DFT results

WTeO₃Se₃ (space group Cmm2, No. 35), at 1 GPa / PET-OMAD-S (machine-learned potential) / volume: 25.5 Å^3/atom
Fe2Ni (space group P-3m1), -0.75% biaxial strain in the (10-10) plane / PBEsol / volume: 10.9 Å^3/atom
Cd₅PbSe₆ (space group P3m1, No. 156) / PBE / volume: 31.4 Å^3/atom
AgCo (space group R-3m) / EAM (force field) / volume: 14.3 Å^3/atom
PNbSe₄ (space group Cmmm, No. 65) / PBEsol / volume: 22.9 Å^3/atom
TiHfGe₂ (space group Amm2, No. 38) / rev-vdW-DF2 / volume: 17.8 Å^3/atom
Nb₃HfN₄ (space group Pmm2, No. 25), (010) in-plane biaxial strain of +1.5% / PBEsol / volume: 10.9 Å^3/atom
RbTl₅Cl₅Br (space group Pmmm, No. 47), (001) in-plane biaxial strain of -2.4% / PBE / volume: 35.1 Å^3/atom
SnSi₂ (space group Imma, No. 74), at 3 GPa / PET-OMAD-S (machine-learned potential) / volume: 23.1 Å^3/atom
MnPdMgO₄ (space group Imma, No. 74) / PBE+U / volume: 11.6 Å^3/atom
SiO₂ (space group P6₂22, No. 180), (112̄0) in-plane biaxial strain of +0.8% / non-SCC DFTB (tight binding) / volume: 13.1 Å^3/atom [experiment: unstrained SiO2 (P6222): volume = 13.23 Å³/atom (diffraction)]
Cd7SSe6 (space group Imm2) / MACE-MPA-0 (machine-learned potential) / volume: 29.7 Å^3/atom
InCuLi₂ (space group Fm3̄m, No. 225) / PET-OMat-S (machine-learned potential) / volume: 15.6 Å^3/atom
La₃Si₂ (space group P4/mbm, No. 127), (001) in-plane biaxial strain of -1.6% / r2SCAN / volume: 27.7 Å^3/atom
BiP (space group P63mc) / PBE / volume: 32.6 Å^3/atom
Co₃FeB₄ (space group Pm, No. 6), [001] axis strained uniaxially by +1% / PBE / volume: 7.8 Å^3/atom
GaMnTl₂F₇ (space group Imma, No. 74) / PBE+U / volume: 16.6 Å^3/atom
NiAg₂GeO₄ (space group Pmm2, No. 25), (001) in-plane biaxial strain of -2% / PBEsol / volume: 11.5 Å^3/atom
TaVO5 (space group I4mm) / PBEsol / volume: 17.0 Å^3/atom [experiment: TaVO5 (Pnma): volume = 16.19 Å³/atom (diffraction)]
Co₆WTi (space group P4/mmm, No. 123), (001) in-plane biaxial strain of +1.5% / EAM (force field) / volume: 12.5 Å^3/atom
GaCu₂Ag (space group P4/mmm, No. 123), (001) in-plane biaxial strain of +1% / MACE-MPA-0 (machine-learned potential) (remark: doubtful: it relaxed to a cell whose proportions differ from the given one's by over 8%) / volume: 14.4 Å^3/atom
wurtzite InN (space group P6₃mc, No. 186) / GFN1-xTB (tight binding) / volume: 17.4 Å^3/atom [experiment: volume = 15.39 Å³/atom (diffraction)]
AlBiO₃ (space group R3m, No. 160) / PBEsol / volume: 12.8 Å^3/atom
Nb₄Se₃ (space group R3̄m, No. 166) / rev-vdW-DF2 / volume: 18.4 Å^3/atom